Simulation summary

spinel GeCu2O4 in I41/amd; BEEF-vdW; largest local magnetic moment (spin contribution): 0.581 μB [expt.: ordered moment = 0.89 μB (for Cu, 2 K, neutron powder diffraction)]
infinite-layer SrCuO2 in P4/mmm, Re replacing Sr, site fraction 1/8; LDA (remark: doubtful: differences from other cells or methods may come from unequal k-meshes, smearings or other settings); largest local magnetic moment (spin contribution): 1.334 μB
La2FeCoO6 in R-3; PBEsol+SOC; largest local magnetic moment (spin contribution): 3.560 μB; largest orbital moment magnitude on any atom: 0.053 μB
Sr2CuFeO3S in P4/nmm, (100) surface, 9.6 Å film; HSE06; largest local magnetic moment (spin contribution): 4.053 μB
KFeAgF6 in C2; r²SCAN+rVV10; largest local magnetic moment (spin contribution): 4.066 μB
K2UF6 in P-62m, (10-10) surface plane, 11.3 Å thick layer; r2SCAN; largest local magnetic moment (spin contribution): 1.663 μB
RbFeO6I in P312; LDA+U; largest local magnetic moment (spin contribution): 3.575 μB
Fr3FeF6 in Fm-3m; HSE06; largest local magnetic moment (spin contribution): 4.271 μB